Simulation summary

When tetragonal tantalum tungsten boride (Ta₂WB₂) [P4/mbm] is calculated with DFT-r2SCAN, the formation energy per atom is -0.7 eV atom⁻¹. We ran DFT-r2SCAN on hexagonal silver nickel oxide (Ag₃Ni₂O₆) [P6₃/mcm] and found that its formation energy per atom is -0.5 eV atom⁻¹. We ran r2SCAN+rVV10 on tetragonal BaIn₂Al₂ intermetallic [I4/mmm] and found that its formation energy per atom is -0.4 eV atom⁻¹. When orthorhombic zirconium titanium nitride (Zr₂Ti₃N₆) [Cmmm] is calculated with DFT-r2SCAN, the formation energy per atom is -1.7 eV atom⁻¹. When monoclinic Ag₃₇Bi₂ intermetallic [C2/m] is calculated with DFT-r2SCAN, the formation energy per atom is 0.0 eV atom⁻¹. When cubic Ca₁₂IrPb₄ intermetallic [Im3̄m] is calculated with DFT-r2SCAN, the formation energy per atom is -0.4 eV atom⁻¹. We ran DFT-r2SCAN on monoclinic Na₆SiO₄(O₂)₂ [P2₁/m] and found that its formation energy per atom is -1.6 eV atom⁻¹. When NH4GeCl3 [Pna21] is calculated with r2SCAN+rVV10, the formation energy per atom is -0.8 eV atom⁻¹. We ran r2SCAN+rVV10 on triclinic Sm₄(HO₂)(SeO₄)₄(OH)₃ [P1] and found that its formation energy per atom is -1.8 eV atom⁻¹. When triclinic iron chromium oxide (Fe₂Cr₃O₁₂) [P1̄] is calculated with r2SCAN+U, the formation energy per atom is -1.6 eV atom⁻¹. When rhombohedral KYMgCdSeS₃ [R3m] is calculated with r2SCAN+rVV10, the formation energy per atom is -1.7 eV atom⁻¹. We ran r2SCAN+D4 on monoclinic rhodium bismuth antimonide (Rh₂BiSb) [P2₁/m] and found that its formation energy per atom is -0.4 eV atom⁻¹. When Sr2ScRuO6 [P21/c] is calculated with DFT-r2SCAN, the formation energy per atom is -2.8 eV atom⁻¹. We ran DFT-r2SCAN on Bi3Pd3O11 [Pn-3] and found that its formation energy per atom is -0.9 eV atom⁻¹. When TiTa2Nb2Ni14Te [P-4m2] is calculated with DFT-r2SCAN, the formation energy per atom is -0.3 eV atom⁻¹. We ran DFT-r2SCAN on monoclinic Cu₁₁MnSiO₄(PO₄)₃ [Pm] and found that its formation energy per atom is -1.4 eV atom⁻¹. We ran r2SCAN+rVV10 on rhombohedral ScAsO₃ [R3̄] and found that its formation energy per atom is -2.6 eV atom⁻¹. We ran DFT-r2SCAN on monoclinic PbLaRhTiO₆ [Pc] and found that its formation energy per atom is -2.5 eV atom⁻¹. We ran DFT-r2SCAN on trigonal Hf₉N₁₀H₂ [P3̄m1] and found that its formation energy per atom is -1.7 eV atom⁻¹. When tetragonal LaYCu₂O₂Se₂ [P4mm] is calculated with DFT-r2SCAN, the formation energy per atom is -2.2 eV atom⁻¹. We ran rev-vdW-DF2 on tetragonal hafnium telluride (Hf₂Te₃) [P4̄m2] and found that its formation energy per atom is -0.6 eV atom⁻¹. We ran OFR2 on monoclinic palladium platinum antimonide (Pd₃PtSb₄) [C2/m] and found that its formation energy per atom is -0.4 eV atom⁻¹. When monoclinic Ta₆B₄C₅ [C2/m] (ISPIN = 1) is calculated with DFT-r2SCAN, the formation energy per atom is -0.6 eV atom⁻¹. We ran DFT-r2SCAN on rhombohedral Ni₁₈Ge₇Si₂ [R3m] and found that its formation energy per atom is -0.3 eV atom⁻¹. When tetragonal Pd₂AuGa intermetallic [P4/mbm] is calculated with DFT-r2SCAN, the formation energy per atom is -0.5 eV atom⁻¹. We ran DFT-r2SCAN on monoclinic strontium yttrium zinc sulfide (SrY₁₁Zn₂S₁₀) [C2/m] and found that its formation energy per atom is -2.0 eV atom⁻¹. We ran r2SCAN+rVV10 on tetragonal Ba₃ScRuSbO₄ [P4/nmm] and found that its formation energy per atom is -2.6 eV atom⁻¹. We ran DFT-r2SCAN on triclinic Si₅As₆O₂₅ [P1̄] and found that its formation energy per atom is -1.9 eV atom⁻¹. We ran DFT-HSE06 on Si12B4C15 [I-43m] and found that its formation energy per atom is -0.2 eV atom⁻¹. We ran DFT-PBEsol on AlB2-type magnesium diboride and found that its formation energy per atom is -0.1 eV atom⁻¹. When MgB2 (P6/mmm) is measured, the formation enthalpy is -51.5 kJ/mol (calorimetry). We ran DFT-r2SCAN on triclinic Ca₂CoMnSi₂O₁₀ [P1̄] and found that its formation energy per atom is -2.6 eV atom⁻¹. When orthorhombic Cs₂GeCl₄ [P2₁2₁2] is calculated with r2SCAN+rVV10, the formation energy per atom is -1.8 eV atom⁻¹.